Calculated properties

PET-OMAD-S (machine-learned potential) predicts that TiRh2 [Cmmm] has a formation energy per atom of -0.72 eV/atom.

PBEsol predicts that HfCo6Ga5 [#65] has a formation energy per atom of -0.38 eV/atom.

LDA gives Ge7C [#215] a formation energy per atom of 0.31 eV/atom.

optB86b-vdW gives Li2BeSiSe4 [I-4] (remark: doubtful: it includes the strain energy of another functional's geometry) a formation energy per atom of -0.88 eV/atom.

MS2 predicts that Sb4SiSe4S4 [#44] has a formation energy per atom of -0.29 eV/atom.

rVV10 gives Bi4Sb2S2Te7 [#1] a formation energy per atom of -0.23 eV/atom.

SevenNet-l3i5 (machine-learned potential) gives Cd3S2Te [#44] a formation energy per atom of -0.57 eV/atom.

r²SCAN predicts that CeSb [Fm-3m] has a formation energy per atom of -1.41 eV/atom. As measured, it has a formation enthalpy of -252 kJ/mol (calorimetry).

r²SCAN predicts that quadruple perovskite Cu3AgV4O12 has a formation energy per atom of -1.88 eV/atom.

r²SCAN predicts that Ba2Sr2Ca3 [P-1] has a formation energy per atom of 0.03 eV/atom.

PBEsol predicts that Nb2VGa3F18 [P-1] has a formation energy per atom of -2.67 eV/atom.

PBEsol gives Mo3PtSeS3Te4 [R3m] a formation energy per atom of -0.47 eV/atom.

HSE06 predicts that Ca3ZrPd4 [#123] (remark: doubtful: it includes the strain energy of another functional's geometry) has a formation energy per atom of -0.76 eV/atom.

BEEF-vdW gives V2ZnN [#194] (remark: doubtful: it includes the strain energy of another functional's geometry) a formation energy per atom of -0.61 eV/atom.

HSE06 gives Nb4AgAu3In4 [#44] a formation energy per atom of 0.03 eV/atom.

r2SCAN+rVV10 predicts that CrRh2 [Cmcm] has a formation energy per atom of -0.01 eV/atom.

HSE06 gives Ti3HfCN3 [Amm2] a formation energy per atom of -1.62 eV/atom.

PBEsol gives La3Ir3Ga2 [Cmcm] a formation energy per atom of -0.69 eV/atom.

r2SCAN+SOC gives Pt4Zn3Au [#42] a formation energy per atom of -0.32 eV/atom.

rMS-RPBEl predicts that Ti2AgAl3 [#156] (remark: doubtful: it includes the strain energy of another functional's geometry) has a formation energy per atom of -0.13 eV/atom.

r2SCAN+D3(BJ) predicts that a nanosheet of ZrSn2S2Se4 [#12] (1-layer) has a formation energy per atom of -0.75 eV/atom.

mBEEF gives Rb2PdSSe [Cm] (remark: doubtful: it includes the strain energy of another functional's geometry) a formation energy per atom of -1.04 eV/atom.

PBEsol predicts that BaGa [#139] has a formation energy per atom of -0.38 eV/atom.

r²SCAN gives ordered PuAs0.25P0.75 [#221] a formation energy per atom of -1.54 eV/atom.

PBEsol gives YSc5Ni2Zn4 [#12] a formation energy per atom of -0.40 eV/atom.

MACE-MPA-0 (machine-learned potential) gives NiPd4Ag3 [#69] a formation energy per atom of 0.03 eV/atom.

PBEsol+D3 gives CsClF6 [R-3m] (remark: doubtful: it includes the strain energy of another functional's geometry) a formation energy per atom of -1.50 eV/atom.

rVV10 predicts that LaIrSn3 [#107] (remark: doubtful: it includes the strain energy of another functional's geometry) has a formation energy per atom of -0.51 eV/atom.

PET-OMat-S (machine-learned potential) gives Nb2Mn3Ge [#194] a formation energy per atom of -0.31 eV/atom.

WC gives Li2AgAsSe2S2 [#42] (remark: doubtful: it includes the strain energy of another functional's geometry) a formation energy per atom of -0.52 eV/atom.

PBEsol predicts that SrAuAg [#62] has a formation energy per atom of -0.51 eV/atom.

vdW-DF3-opt1 gives Au4Cu2Li3 [#12] a formation energy per atom of -0.34 eV/atom.